Calculated properties

Within GGA-PBEsol, Br4KLi3 (Pm-3m, cubic) is found to have a transverse speed of sound in a polycrystal of 2.034 km/s and an elastic Debye temperature of 230.6 K. H2Li2Pd (I4/mmm, tetragonal) was studied in GGA-PBE, where its resistivity times mean free path, ρλ (along c) equals 393.9 10⁻¹⁶ Ω m². N3Rb (P4/mmm, tetragonal) was studied in GGA-PBEsol, where its computed smallest direct gap equals 3.713 eV. Cl2Hf (Fm-3m, cubic) was studied in r²SCAN, where its density of states within about 0.2 eV of the Fermi level equals 1.319 states/eV per atom, its mean Fermi velocity equals 1.946 10⁵ m/s, its Drude plasma energy (mean over directions) equals 2.963 eV and its resistivity times mean free path, ρλ (mean over directions) equals 12.16 10⁻¹⁶ Ω m². Within GGA-PBEsol, fluorite-type H2La (Fm-3m, cubic) (+3% biaxial strain in the (001) plane) is found to have a resistivity times mean free path, ρλ (in the basal plane) of 17.83 10⁻¹⁶ Ω m², a resistivity times mean free path, ρλ (along c) of 15.69 10⁻¹⁶ Ω m², an energy relative to the unstrained cell of 6.372 meV/atom and a mean in-plane stress, positive in tension of 2.420 GPa. Al (-1% uniaxial strain along [110]) was studied in PET-MAD-S 1.6 (machine-learned potential), where its energy relative to the unstrained cell equals 0.376 meV/atom and its uniaxial stress, positive in tension equals -0.838 GPa. When CoTi2 (Fd-3m) is measured, the band gap is 0 eV (a metal, no gap). Within GGA-PBEsol, CoTi2 (Fm-3m, cubic) is found to have a computed band gap of 0.0 eV. Within DFT-LDA, zinc-blende BeSe (F-43m) (at 20 GPa) is found to have a volume of 14 Å³/atom. Within WC, K2S (Fm-3m) (at 3 GPa) is found to have a computed smallest direct gap of 3.251 eV. Within PET-OMAD-S (machine-learned potential), K3Mg4NaSb4 (I4mm, tetragonal) is found to have a bulk modulus of 24 GPa. In experiments on AlF3 (R-3c), a = 4.92 Å (hexagonal) and the density is 3.1 g/cm³ (trigonal). alpha-AlF3 (R-3c, rhombohedral) was studied in GGA-PBEsol, where its lattice constant a equals 4.946 Å, its lattice constant c equals 12.51 Å, its density equals 3.157 g/cm³, its mean distance to the nearest neighbour equals 1.808 Å and its mean distance from Al to its 6 nearest neighbours equals 1.808 Å. Within r²SCAN, H4Na2Pt (I4/mmm, tetragonal) (+2% biaxial strain in the (001) plane) is found to have a computed smallest direct gap of 2.652 eV.